cubic PbHfO3 (Pm-3m) | DFT (LDA) | calculated band gap: 2.18 eV [observed: PbHfO3 (perovskite, Pbam): band gap 3.4 eV (optical measurement)]
AgKTa2S6 (#65) | optB88-vdW | calculated band gap: 0.00 eV
Y2ScGaN4 (Cm), on the lattice of Y2ScInN4 | HSEsol (remark: doubtful: a control may not isolate what it is meant to, or may not be quite as described) | calculated band gap: 1.90 eV
In2Te3 (#169) | HSE06@PBE | calculated band gap: 1.38 eV [observed: In2Te3 (high-temperature, sphalerite, F-43m): band gap 1.04 eV (298 K)]
GeSe (P63mc), at 2 GPa | DFT-PBEsol | calculated band gap: 0.27 eV [observed: GeSe (orthorhombic distorted rocksalt, Pnma) at ambient pressure: band gap 1.1 eV]
GaAlO3 (#155), -3.6% equibiaxial strain in (10-10) | PBE+SOC | calculated band gap: 4.05 eV [observed: GaAlO3 (alloy, R-3c): band gap 6.45 eV (film, XPS energy-loss onset)]
W2MoS4Se2 (#156), -2% [0001] uniaxial strain | HSE06@PBE | calculated band gap: 1.05 eV
Nb2WTiO8 (#6), -0.8% equibiaxial strain in (001) | DFT (LDA) | calculated band gap: 0.00 eV